First-principles data

r²SCAN predicts that Ce6NbO12 (R-3) has a volume of 15.2 Å³ per atom.
When YInO3 (P63cm) is measured, the volume is 13.86 Å³/atom (diffraction). HSE predicts that YInO3 (yttrium indium oxide) (No. 24) has a volume of 13.9 Å³ per atom.
r²SCAN predicts that La5AsTe4 (No. 139) has a volume of 33.4 Å³ per atom.
r²SCAN gives Zr3Ga3C (No. 227) a volume of 16.7 Å³ per atom.
r²SCAN gives ZnBe3Te4 (No. 121) a volume of 24.0 Å³ per atom.
r²SCANh predicts that Sc2TiO5 (Cmcm) has a volume of 12.4 Å³ per atom.
r²SCAN gives half-Heusler ScNiSb a volume of 18.7 Å³ per atom.
r²SCAN gives Pd6Ag3Ge (No. 11) a volume of 15.7 Å³ per atom.